Compound & Space group & System & Theory & Remark & Result & experimental value \\
\hline
As3BN4 & P-43m & - & DFT-PBEsol & - & minimum optical phonon frequency ω$_{min}$ at the Γ point (imaginary modes negative) -207.4 cm-1 & - \\
cubic MgYRhCu & F$\bar{4}$3m & - & DFT-r2SCAN & - & electron-phonon resistivity at 300 K 27.1 μΩ·cm & - \\
tetragonal Y$_2$InCu$_3$ & P4mm & - & DFT (LDA) & - & density of states N(E) averaged over approximately E$_F$ ± 0.2 eV 0.615 states/eV per atom & - \\
C54 TiSi2 & Fddd & -0.8% biaxial strain in the (100) plane & DFT-r2SCAN & - & electron-phonon resistivity at 300 K 10.6 μΩ·cm & unstrained TiSi2 (Fddd): resistivity 15 μΩ cm (bulk) \\
rhombohedral Pb$_4$SSe$_2$Te & R3m & - & DFT-HSE06 & doubtful: it includes the strain energy of another functional's geometry & formation energy -0.55 eV per atom & - \\
triclinic MgBe$_3$P$_2$N$_6$ & P1 & - & HSE06+BSE & - & binding energy E$_b$ of the lowest-energy direct exciton 0.433 eV; optical gap (lowest bright exciton) 6.162 eV; real part of the complex refractive index at 589 nm with excitonic effects 2.157 & - \\
orthorhombic Li$_2$GeSe$_2$Te & Imm2 & +3% (001) biaxial strain & DFT-r2SCAN & - & longest Te–X distance (X = first-shell neighbor) 2.880 Å; lattice strain Δd/d$_0$ of the (001) planes -3.518 % & - \\
LiBaAs & P63/mmc & - & QSGW & - & calculated smallest direct gap 1.943 eV & - \\
hexagonal IrRhZn$_4$Si$_2$ & P$\bar{6}$m2 & - & DFT-PBEsol & - & compression modulus 161 GPa & - \\
tetragonal BaCu$_3$In & I4mm & - & PET-MAD-S 1.6 (machine-learned potential) & - & formation energy -0.05 eV per atom & - \\
wolframite-type indium orthotantalate & - & -1% (001) biaxial strain & vdW-DF3-opt1 & - & volume 12.0 Å3/atom & unstrained InTaO4 (P2/c): volume 11.98 Å³/atom (diffraction) \\
monoclinic In$_2$C$_3$N$_6$ & C2/m & in the unit cell of Y$_2$C$_3$N$_6$ & SCAN & - & calculated VBM–CBM gap 0.68 eV & - \\
GaBrI2 & Cm & on the lattice of AlBrI2 & PET-OMAD-S+D3(BJ) (machine-learned potential) & - & minimum optical phonon frequency ω$_{min}$ at the Γ point (imaginary modes negative) 31.81 cm-1 & - \\
CsCl-type ruthenium monosilicide & - & - & AM05 & - & volume 12.3 Å3/atom & - \\
tetragonal ScLaYAg & P4mm & - & optPBE-vdW & - & volume 27.3 Å3/atom & - \\
HfRuIr6 & P4/mmm & - & vdW-DF & - & volume 15.5 Å3/atom & - \\
tetragonal germanium(IV) selenide & I4/mcm & in the unit cell of PbSe$_2$ & SevenNet-l3i5 (machine-learned potential) & - & minimum optical phonon frequency ω$_{min}$ at the Γ point (imaginary modes negative) -130.9 cm-1 & - \\
tetragonal ZrFeNiSi$_2$ & I$\bar{4}$m2 & - & DFT-r2SCAN & - & lattice parameter a 3.732 Å; c-axis length 9.677 Å; volumetric mass density 6.455 g/cm³; average nearest-neighbour interatomic distance 2.371 Å & - \\
monoclinic LuSc$_2$S$_4$ & C2/m & - & vdW-DF2 & - & density of states N(E) averaged over approximately E$_F$ ± 0.2 eV 0.384 states/eV per atom & - \\
rhombohedral SrAl$_2$HfO$_6$ & R3 & - & DFT-HSE06 & - & formation energy -3.18 eV per atom & - \\
rhombohedral FrOsF$_6$ & R$\bar{3}$m & +2% biaxial strain in (10$\bar{1}$0), no Poisson relaxation & DFT-HSE06 & - & maximum spin magnetic moment on a single atom 1.729 Bohr magnetons; energy difference ΔE with respect to the unstrained lattice 1.167 meV per atom; average of the two in-plane principal stresses (tension taken as positive) 0.426 GPa & - \\
rhombohedral Ga$_3$Al$_2$P$_4$Sb & R3m & - & r2SCAN+D3(BJ) & doubtful: it includes the strain energy of another functional's geometry & formation energy -0.48 eV per atom & - \\
tetragonal Ta$_3$Fe & P4/mmm & - & PBEsol+SOC & - & density of states N(E) averaged over approximately E$_F$ ± 0.2 eV 0.694 states/eV per atom; maximum spin magnetic moment on a single atom 0.903 Bohr magnetons; maximum absolute local orbital moment 0.049 Bohr magnetons & - \\
hexagonal Pd$_2$Ge & P$\bar{6}$2m & shear strain of +3.6% between the [0001] and [11$\bar{2}$0] directions & r2SCAN+D3(BJ)-ATM & - & density of states N(E) averaged over approximately E$_F$ ± 0.2 eV 0.235 states/eV per atom; energy difference ΔE with respect to the unstrained lattice 5.190 meV per atom; shear stress τ 3.083 GPa & - \\
monoclinic Co$_3$PdNi$_8$ & C2/m & - & EAM (force field) & - & volume 11.3 Å3/atom & - \\
Na3Ag3Sb2 & R-3m & +2% uniaxial strain along [0001], other dimensions held & r2SCAN0 & - & calculated VBM–CBM gap 1.67 eV & - \\
NiCuAl & Imm2 & - & DFT-r2SCAN & - & formation energy -0.35 eV per atom & - \\
tetragonal SrPt$_2$ZnMg & I$\bar{4}$m2 & - & DFT-r2SCAN & - & formation energy -0.81 eV per atom & - \\
hexagonal ScPtGa & P$\bar{6}$m2 & - & PET-MAD-S 1.6 (machine-learned potential) & - & volume 17.2 Å3/atom & - \\
orthorhombic K$_2$VBr$_3$F & Immm & in the unit cell of K$_2$VCl$_3$F & optB88-vdW & - & maximum spin magnetic moment on a single atom 2.593 Bohr magnetons & - \\
B1 zinc monoxide & - & - & DFT-PBEsol & - & ν$_{VRH}$ 0.335; longitudinal sound velocity v$_l$ (polycrystalline) 6.354 km/s; transverse sound velocity v$_t$ of the polycrystalline aggregate 3.164 km/s; Θ$_D$ (elastic) 494.6 K & ZnO (P63mc): Poisson's ratio 0.345 (isotropic average of measured elastic constants), longitudinal speed of sound 6.4 km/s (300 K), Debye temperature 419 K (298 K, from elastic constants, sound velocities); ZnO (wurtzite, P63mc): transverse speed of sound 2945 m/s \\
rhombohedral Sr$_2$IrZn & R3m & - & r2SCAN+rVV10+SOC & - & calculated VBM–CBM gap 0.00 eV & - \\